Computed values

V2Cr2AlLiO8 in Cmc2_1; r2SCAN+U (remark: the magnetic order is undecided); net magnetization 0.4 μB/atom
Pb2O3 in P2/m; DFT (r2SCAN); ΔEf -1.1 eV/atom [lab value: Pb2O3 (P21/c): formation enthalpy = -491.7 kJ/mol (298 K)]
Cu2Pt in P2/m; DFT (r2SCAN); mass density 13.87 g/cm^3; cohesive energy 4.63 eV/atom; electronic DOS g(EF) 0.424 per eV per atom
Nb2YC3 in P-3m1; DFT (r2SCAN); net magnetization 0.0 μB/atom
InTlSe2 (110) in I-42d; r2SCAN+rVV10; surface formation energy 0.5 J/m2
antiperovskite AlLa3N in Pm-3m; DFT (PBEsol); net magnetization 0.0 μB/atom
Mo3K2Te4 in Pm-3m, neutral Te vacancy defect; DFT (r2SCAN); change in total cell magnetization due to one vacancy 0.00 μB
scheelite-type HoAsO4; r2SCAN+rVV10; CB to CB+1 separation ΔE at the CBM k-point 1.74 eV; minimum energy spacing between the highest and second-highest valence bands near the band edge 0.00 eV; effective hole mass mh* along the direction of smallest mass 2.57 m₀; effective hole mass mh* along the direction of largest mass 8.08 m₀; energy separation between the VBM and the opposite-spin valence band edge 0.00 eV; energy separation to the next band at the valence band maximum 0.00 eV
VSiAs in Pnma; PBEsol, with faces that a learned potential relaxed and DFT didn't; E_f (5 nm NP, from slabs relaxed by MLIP, not DFT) -0.289 eV/atom
HfRuIrIn in P63mc; DFT (r2SCAN); mass density 13.48 g/cm^3; energy relative to competing phases 336 meV per atom; cohesive energy 5.91 eV/atom; electronic DOS g(EF) 0.89 per eV per atom
TaTeI3 in C2/c; hybrid DFT (HSE06); theoretical Eg (direct) 1.64 eV; theoretical electronic band gap Eg with SOC included 1.59 eV; mass density 5.48 g/cm^3; energy relative to competing phases -14 meV per atom
orthorhombic ScLaO3 in Pnma; hybrid DFT (HSE06); volume 13 Å³ per atom [lab value: volume = 13.31 Å³/atom (diffraction)]